## KTiF$_{2}$Cl$_{2}$ (space group P4/mmm)
r²SCAN-L results
mean atomic volume: 20.9 Å³ per atom

## KNa$_{2}$VO$_{4}$ (space group I$\bar{4}$2m), 2.5 GPa
MS0 results
mean atomic volume: 14.3 Å³ per atom

## HfCuSn (space group P6$_{3}$mc), -1% uniaxial strain parallel to [1$\bar{1}$00]
HSE06 hybrid DFT results
mean atomic volume: 18.4 Å³ per atom

## Li2MgPbSe4 (space group I-4)
DFT (PBEsol) results
mean atomic volume: 26.0 Å³ per atom

## V4FeMo3 (space group Fmmm)
HISS results
mean atomic volume: 13.4 Å³ per atom

## Ta$_{3}$Mn$_{3}$Ir$_{3}$Al$_{2}$Tl (space group Imm2)
r2SCAN meta-GGA results
mean atomic volume: 14.6 Å³ per atom

## ordered Ca$_{2}$NCl$_{0.5}$I$_{0.5}$ (space group R$\bar{3}$m)
GAM results
mean atomic volume: 21.9 Å³ per atom

## ScTlSSe (space group P$\bar{6}$m2)
r²SCAN+rVV10 results
mean atomic volume: 24.2 Å³ per atom

## Lu$_{2}$BiSbO$_{6}$ (space group R3), (0001) plane strained biaxially by -0.5%
PET-MAD-S 1.6 (machine-learned potential) results
mean atomic volume: 16.0 Å³ per atom

## Sb$_{2}$S$_{2}$Se (space group R$\bar{3}$m), 2 GPa
HSE06+D3 results
mean atomic volume: 23.9 Å³ per atom

## K$_{2}$MgHfTe$_{4}$ (space group I$\bar{4}$2m)
r2SCAN meta-GGA results
mean atomic volume: 35.2 Å³ per atom

## WTiMo2Te8 (space group Pmm2), under 2 GPa
r²SCAN+rVV10 results
mean atomic volume: 24.7 Å³ per atom

## CaLaNi2Si4 (space group Amm2)
DFT (PBEsol) results
mean atomic volume: 17.0 Å³ per atom

## YSeF (yttrium fluoroselenide) (space group P$\bar{6}$m2)
DFT-LDA results
mean atomic volume: 17.2 Å³ per atom
lab value: YSeF (Pnma): volume 21.28 Å³/atom (diffraction)

## SrPdH$_{6}$ (space group R$\bar{3}$m)
r2SCAN meta-GGA results
mean atomic volume: 10.4 Å³ per atom

## Mo$_{2}$RuNi (space group P4/mmm)
r²SCAN+rVV10 results
mean atomic volume: 13.6 Å³ per atom

## NiAl4 (space group R-3m)
vdW-DF2 results
remark: doubtful: it relaxed to a cell whose proportions differ from the given one's by over 8%
mean atomic volume: 15.6 Å³ per atom

## α-cristobalite SiO2 (space group P41212), +1% biaxial strain in the (001) plane
MACE-MPA-0 (machine-learned potential) results
mean atomic volume: 15.8 Å³ per atom
lab value: unstrained SiO2 (P41212): volume 14.27 Å³/atom (296 K, diffraction)

## MgAg$_{2}$GeSe$_{4}$ (space group I$\bar{4}$), +0.8% uniaxial strain parallel to [100]
DFT-LDA results
mean atomic volume: 24.7 Å³ per atom

## Cd$_{4}$Zn$_{2}$Se$_{2}$Te$_{3}$S (space group P1), (100) plane strained biaxially by +2%
r2SCAN meta-GGA results
mean atomic volume: 29.7 Å³ per atom

## In$_{3}$Sn (space group Pm$\bar{3}$m)
BEEF-vdW results
mean atomic volume: 29.0 Å³ per atom

## Ba$_{2}$As$_{2}$O$_{7}$ (barium pyroarsenate) (space group Imma)
r2SCAN meta-GGA results
mean atomic volume: 13.1 Å³ per atom

## ScMo2B4 (space group Immm)
BEEF-vdW results
mean atomic volume: 10.1 Å³ per atom

## WZ indium(III) phosphide
GFN1-xTB (tight binding) results
mean atomic volume: 26.7 Å³ per atom
lab value: InP (F-43m): volume 25.03 Å³/atom (diffraction)